Task: estimate the r2SCAN result for MoOsB4 in Pmmn, no. 59.
Answer: volume per atom 9.2 Å³ per atom

Q: What does r²SCAN+rVV10 give for PdAs2 in Pa-3?
A: The volume per atom is 18.1 Å³ per atom.
As measured, it has a volume of 17.87 Å³/atom (diffraction).

Q: What does PBEsol give for B1 CdS?
A: The volume per atom is 19.6 Å³ per atom.
Experiment gives CdS (F-43m) a volume of 24.81 Å³/atom (diffraction).

Q: What does r²SCAN+rVV10 give for pyrite-type CdS2 in Pa-3, no. 205?
A: The volume per atom is 21.0 Å³ per atom.

Task: estimate the r²SCAN+rVV10 result for Ba3VSe5 in I4/mcm, no. 140.
Answer: volume per atom 30.0 Å³ per atom

Q: What does r2SCAN give for Ti3N in P6_3/mmc, no. 194?
A: The volume per atom is 13.6 Å³ per atom.

Q: What does r²SCAN+rVV10 give for KCu2NbSe4 in Ama2?
A: The volume per atom is 25.3 Å³ per atom.
Measurements on it find a volume of 25.42 Å³/atom (diffraction).

Task: estimate the r²SCAN+rVV10 result for Ra2P2S6 in C2/m, no. 12 (spin polarization neglected).
Answer: volume per atom 25.0 Å³ per atom

Q: What does r2SCAN give for TaW10Mo3As in P3m1, no. 156?
A: The volume per atom is 15.8 Å³ per atom.

Q: What does r2SCAN give for Zr5Cd4PbB8 in P-3m1, no. 164?
A: The volume per atom is 14.6 Å³ per atom.

Q: What does HSE06 give for CdAl2SiN4 in Pmn2_1, no. 31?
A: The volume per atom is 11.1 Å³ per atom.

Q: What does r²SCAN+U+rVV10 give for Cu2AuO4 in C2/c, no. 15?
A: The volume per atom is 10.9 Å³ per atom.

Q: What does r2SCAN give for Sc6CrO12 in R-3, no. 148?
A: The volume per atom is 10.9 Å³ per atom.

Task: estimate the r2SCAN result for BaCd2O3 in Immm, no. 71.
Answer: volume per atom 16.0 Å³ per atom

Q: What does r²SCAN+rVV10 give for Rb5Ag42 in Cmmm?
A: The volume per atom is 24.8 Å³ per atom.

Task: estimate the r2SCAN result for LiCuCdGeS4 in I-4, no. 82.
Answer: volume per atom 20.7 Å³ per atom